Relaxed structures from a DFT study of H on S's site in ZnS (F-43m)

They can include metastable forms and reference structures, such as a clean host or a free molecule. Learned potentials proposed many of the starting structures, and made any amorphous part.

A periodic cell (HS26Zn27, net moment 1 μB), relaxed in DD-RSH-CAM with forces of up to 0.12 eV/Å left:
54
Lattice="-8.0852 0 8.0852 0 8.0852 8.0852 -8.0852 8.0852 0" pbc="T T T"
Zn -0.14 2.605 2.564
Zn -8.062 5.444 2.688
Zn -2.72 5.396 2.7
S -6.662 6.826 3.947
S -4.064 4.034 4.045
S -9.472 9.401 4.034
Zn -8.053 8.08 5.346
Zn -5.434 10.784 5.35
Zn -8.065 2.711 5.425
Zn -2.727 2.691 5.406
Zn -5.428 5.386 5.387
Zn -2.704 8.062 5.392
S -9.385 6.711 6.701
S -4.066 6.719 6.735
S -12.145 9.387 6.747
S -6.753 9.431 6.728
S -9.437 12.122 6.726
S -6.665 3.942 6.833
Zn -2.773 10.799 8.035
Zn -8.057 5.356 8.064
Zn -2.707 5.383 8.08
Zn -10.739 8.055 8.055
Zn -5.409 8.086 8.079
Zn -8.097 10.782 8.086
Zn -8.156 0.236 8.246
Zn -13.449 10.593 8.272
S -9.493 4.051 9.379
S -12.118 6.723 9.394
S -6.752 6.727 9.428
S -9.44 9.425 9.432
S -4.066 9.432 9.428
S -6.751 12.135 9.425
S -9.453 14.834 9.432
H -13.924 9.435 9.534
S -12.127 12.116 9.459
Zn -13.359 8.233 10.654
Zn -5.439 5.357 10.78
Zn -8.096 8.084 10.781
Zn -2.756 8.054 10.778
Zn -10.736 10.816 10.808
Zn -5.415 10.784 10.775
S -14.918 12.029 12.032
S -9.435 6.718 12.128
S -6.753 9.43 12.131
S -12.086 9.463 12.149
S -9.379 12.164 12.147
S -12.191 14.797 12.14
Zn -5.451 8.065 13.5
Zn -16.152 13.481 13.482
Zn -10.791 13.481 13.464
S -9.486 9.464 14.798
S -12.199 12.159 14.784
S -14.931 14.918 14.911
Zn -13.535 13.518 16.145

A periodic cell (HS26Zn27, net moment 1 μB), relaxed in HSE06:
54
Lattice="-8.0852 0 8.0852 0 8.0852 8.0852 -8.0852 8.0852 0" pbc="T T T"
Zn -5.384 2.696 2.699
Zn -8.085 5.44 2.669
Zn -10.742 8.08 2.671
Zn -5.543 8.286 2.825
Zn -7.915 10.648 2.842
S -4.029 4.03 4.05
S -6.766 6.733 4.087
S -9.428 9.387 4.092
Zn -10.77 5.401 5.406
Zn -5.375 5.389 5.396
Zn -2.699 8.062 5.391
Zn -10.786 10.778 5.418
Zn -8.09 13.477 5.414
Zn -8.092 8.06 5.47
Zn -5.343 10.81 5.481
S -6.772 4.044 6.71
S -12.139 9.392 6.75
S -9.446 6.712 6.808
S -4.037 6.724 6.757
S -6.725 9.432 6.776
S -9.43 12.117 6.762
Zn -7.97 0.158 7.967
Zn -5.581 2.536 8.019
Zn -10.731 2.706 8.126
Zn -13.457 5.439 8.143
Zn -8.084 5.356 8.131
Zn -10.807 8.075 8.145
Zn -5.378 8.082 8.109
Zn -8.078 10.782 8.115
Zn -10.784 13.467 8.115
H -14.935 9.474 8.503
S -4.024 9.432 9.445
S -12.227 12.026 9.366
S -6.731 12.136 9.45
S -9.345 14.912 9.358
S -9.325 3.941 9.527
S -6.729 6.724 9.45
S -12.203 6.824 9.532
S -9.435 9.433 9.455
Zn -10.773 5.386 10.772
Zn -8.081 8.084 10.788
Zn -10.812 10.8 10.763
Zn -13.452 13.449 10.762
S -9.423 6.721 12.134
S -6.733 9.429 12.127
S -9.453 12.166 12.083
S -12.095 14.802 12.095
S -12.101 9.48 12.191
S -14.759 12.141 12.194
Zn -8.114 10.811 13.421
Zn -13.453 16.148 13.437
S -9.456 9.465 14.772
S -14.789 14.818 14.815
S -12.088 12.163 14.9

A periodic cell (HS26Zn27, charge -2, net moment 1 μB), relaxed in HSE06:
54
Lattice="-8.0852 0 8.0852 0 8.0852 8.0852 -8.0852 8.0852 0" pbc="T T T"
H -6.733 7.869 1.331
Zn -2.643 0.049 2.683
Zn -5.386 2.736 2.683
Zn -8.095 5.459 2.695
S -9.307 9.509 3.914
S -4.018 4.042 4.048
S -6.734 6.731 4.078
Zn -8.083 8.131 5.339
Zn -5.375 0.046 5.42
Zn -8.088 2.731 5.433
Zn -10.771 5.425 5.383
Zn -5.4 5.385 5.407
Zn -10.773 10.718 5.377
S -4.028 6.748 6.723
S -9.438 6.802 6.723
S -6.723 9.469 6.725
S -9.444 12.127 6.713
S -6.726 4.05 6.767
S -12.239 9.513 6.844
Zn -10.707 2.728 8.071
Zn -8.101 5.411 8.058
Zn -2.724 5.378 8.098
Zn -13.447 5.463 8.064
Zn -10.822 8.132 8.075
Zn -5.373 8.113 8.065
Zn -8.078 10.819 8.077
Zn -15.96 8.211 8.236
Zn -13.951 10.602 8.505
S -9.368 4.035 9.441
S -12.087 6.748 9.438
S -6.727 6.768 9.423
S -9.431 9.467 9.43
S -4.03 9.47 9.416
S -12.175 12.118 9.412
S -6.729 12.172 9.419
S -9.466 14.825 9.413
Zn -15.679 10.601 10.341
Zn -13.683 8.244 10.601
Zn -10.743 5.385 10.746
Zn -8.084 8.113 10.778
Zn -10.829 10.815 10.78
Zn -13.442 13.5 10.789
S -9.43 6.753 12.123
S -12.149 9.409 12.089
S -6.734 9.467 12.125
S -14.808 12.132 12.08
S -9.435 12.139 12.126
S -12.101 14.887 12.126
Zn -8.065 5.378 13.429
Zn -13.449 10.814 13.418
Zn -10.771 8.15 13.468
S -12.103 12.136 14.815
S -14.812 14.809 14.757
S -9.38 9.403 14.85

A periodic cell (HS26Zn27, net moment 1 μB), relaxed in HSE06:
54
Lattice="-8.0852 0 8.0852 0 8.0852 8.0852 -8.0852 8.0852 0" pbc="T T T"
Zn -7.915 8.001 0.172
Zn -5.536 7.978 2.551
Zn -2.668 0.055 2.701
Zn -5.381 2.711 2.693
S -4.038 4.051 4.046
S -9.349 9.521 3.957
S -6.78 6.707 4.053
Zn -5.376 0.06 5.42
Zn -5.377 5.412 5.391
Zn -8.092 8.138 5.357
Zn -10.782 10.776 5.393
S -6.784 4.09 6.723
S -9.469 6.802 6.701
S -4.031 6.752 6.739
S -6.739 9.448 6.726
S -9.433 12.133 6.732
S -12.22 9.534 6.827
Zn -10.737 2.678 8.067
Zn -2.683 5.409 8.081
Zn -8.113 5.478 8.051
Zn -10.817 8.142 8.066
Zn -5.388 8.112 8.075
Zn -8.083 10.798 8.082
Zn -5.558 2.828 8.238
S -9.445 4.099 9.39
S -12.119 6.715 9.393
S -6.74 6.767 9.425
H -14.81 8.456 9.444
S -9.444 9.445 9.424
S -4.035 9.445 9.422
S -6.731 12.128 9.431
S -12.126 12.17 9.464
S -9.44 14.807 9.474
Zn -7.969 2.836 10.65
Zn -10.78 5.42 10.788
Zn -5.369 5.466 10.795
Zn -8.084 8.118 10.773
Zn -10.824 10.758 10.782
Zn -8.116 13.429 10.804
S -12.218 9.354 12.034
S -9.427 6.758 12.129
S -6.737 9.447 12.129
S -14.789 12.177 12.133
S -12.111 14.889 12.147
S -9.465 12.076 12.152
Zn -13.466 10.76 13.425
Zn -8.085 5.422 13.485
Zn -10.771 8.12 13.476
Zn -8.099 10.757 13.51
Zn -10.787 13.491 13.463
S -12.102 12.078 14.788
S -14.78 14.81 14.82
S -9.335 9.355 14.922
Zn -13.442 13.435 16.136

A periodic cell (HS26Zn27, net moment 1 μB), relaxed in DD-RSH-CAM:
54
Lattice="-8.0852 0 8.0852 0 8.0852 8.0852 -8.0852 8.0852 0" pbc="T T T"
Zn -7.894 8.018 0.161
Zn -5.515 7.98 2.539
Zn -2.666 0.066 2.706
Zn -5.395 2.706 2.7
Zn -2.693 5.393 2.721
S -9.339 9.546 3.936
S -6.774 6.729 4.044
S -4.049 4.043 4.061
Zn -8.102 8.151 5.339
Zn -5.39 0.054 5.424
Zn -8.108 2.681 5.429
Zn -5.385 5.421 5.391
Zn -0.018 5.4 5.398
Zn -10.785 10.762 5.396
S -6.787 4.104 6.727
S -9.473 6.818 6.694
S -4.042 6.764 6.745
S -6.742 9.45 6.727
S -9.45 12.129 6.746
S -12.239 9.533 6.841
Zn -2.686 5.427 8.089
Zn -8.131 5.482 8.05
Zn -10.826 8.137 8.074
Zn -5.399 8.116 8.086
Zn -8.093 10.787 8.086
Zn -5.578 2.816 8.243
S -9.449 4.091 9.389
S -12.103 6.695 9.398
S -6.75 6.769 9.431
H -14.755 8.508 9.406
S -9.452 9.446 9.436
S -4.04 9.455 9.429
S -6.741 12.127 9.434
S -12.131 12.177 9.462
S -9.419 14.834 9.475
Zn -7.909 2.812 10.573
Zn -5.378 5.468 10.804
Zn -8.097 8.111 10.784
Zn -10.832 10.76 10.787
Zn -8.112 13.438 10.807
S -12.216 9.343 12.035
S -9.44 6.758 12.14
S -6.75 9.451 12.14
S -9.467 12.086 12.146
S -14.8 12.169 12.129
S -12.111 14.895 12.15
Zn -13.474 10.751 13.419
Zn -10.774 8.124 13.491
Zn -10.792 13.49 13.466
S -12.108 12.075 14.78
S -14.785 14.795 14.814
S -9.327 9.357 14.929
Zn -10.747 10.76 16.149
Zn -13.445 13.423 16.14

A periodic cell (HS26Zn27, atomic moments summing to 0.5 μB), relaxed in r2SCAN:
54
Lattice="-8.0852 0 8.0852 0 8.0852 8.0852 -8.0852 8.0852 0" pbc="T T T"
Zn -7.881 7.917 0.191
Zn -5.59 7.923 2.493
Zn -2.695 5.395 2.698
Zn -10.745 8.114 2.709
S -9.337 9.5 3.95
S -4.034 4.027 4.044
S -6.787 6.672 4.055
Zn -5.376 5.391 5.391
Zn -0.009 5.388 5.388
Zn -13.457 8.119 5.42
Zn -8.092 8.112 5.354
Zn -10.77 10.767 5.386
S -6.777 4.066 6.725
S -4.037 6.729 6.743
S -9.461 6.774 6.698
S -6.734 9.418 6.729
S -9.427 12.11 6.742
S -12.216 9.503 6.83
Zn -5.342 13.377 8.043
Zn -8.113 5.445 8.051
Zn -10.812 8.109 8.068
Zn -5.389 8.089 8.088
Zn -8.087 10.762 8.087
Zn -10.779 13.469 8.086
Zn -5.562 2.799 8.227
S -9.444 4.067 9.392
S -12.115 6.676 9.377
S -6.731 6.731 9.434
S -9.445 9.412 9.432
S -4.027 9.417 9.438
H -14.843 10.406 9.416
S -6.733 12.097 9.429
S -12.128 12.138 9.457
S -9.434 14.764 9.485
Zn -7.942 2.818 10.621
Zn -8.083 8.087 10.775
Zn -10.837 10.728 10.784
Zn -5.386 10.77 10.779
Zn -8.12 13.381 10.822
Zn -13.441 13.522 10.802
S -12.231 9.309 12.017
S -9.431 6.732 12.128
S -6.729 9.415 12.133
S -14.789 12.146 12.134
S -9.464 12.028 12.157
S -12.096 14.86 12.157
Zn -13.463 10.715 13.415
Zn -10.782 8.094 13.475
Zn -8.094 10.72 13.525
Zn -10.778 13.452 13.467
S -12.091 12.028 14.781
S -14.763 14.76 14.813
S -9.327 9.315 14.926
Zn -10.727 10.721 16.155

A periodic cell (HS26Zn27, atomic moments summing to 0.5 μB), relaxed in r2SCAN:
54
Lattice="-8.0852 0 8.0852 0 8.0852 8.0852 -8.0852 8.0852 0" pbc="T T T"
Zn -5.385 2.695 2.703
Zn -8.086 5.442 2.674
Zn -10.739 8.074 2.673
Zn -5.558 8.299 2.809
Zn -7.956 10.669 2.867
S -4.036 4.035 4.053
S -6.764 6.739 4.085
S -9.431 9.379 4.102
Zn -10.767 5.401 5.41
Zn -5.384 5.394 5.394
Zn -2.699 8.075 5.393
Zn -10.786 10.782 5.413
Zn -8.095 13.474 5.409
Zn -8.085 8.053 5.481
Zn -5.334 10.817 5.485
S -6.773 4.04 6.71
S -12.131 9.394 6.733
S -9.452 6.71 6.817
S -4.038 6.728 6.753
S -6.723 9.435 6.776
S -9.431 12.115 6.763
Zn -7.955 0.163 7.966
Zn -5.574 2.522 7.996
Zn -10.734 2.706 8.131
Zn -13.46 5.45 8.147
Zn -8.082 5.351 8.135
Zn -10.81 8.08 8.145
Zn -5.377 8.086 8.11
Zn -8.074 10.786 8.118
Zn -10.785 13.469 8.109
H -14.907 9.462 8.472
S -12.228 12.024 9.359
S -9.344 14.913 9.36
S -9.338 3.951 9.528
S -6.729 6.723 9.45
S -12.205 6.83 9.537
S -9.437 9.433 9.453
S -4.025 9.428 9.451
S -6.729 12.139 9.454
Zn -10.781 5.395 10.778
Zn -8.08 8.088 10.786
Zn -10.816 10.802 10.76
Zn -13.453 13.443 10.757
S -9.427 6.728 12.136
S -6.734 9.426 12.133
S -9.458 12.165 12.078
S -12.096 14.793 12.092
S -12.11 9.481 12.187
S -14.764 12.136 12.194
Zn -8.12 10.815 13.42
Zn -13.449 16.141 13.437
S -9.451 9.469 14.781
S -14.795 14.814 14.809
S -12.089 12.17 14.912
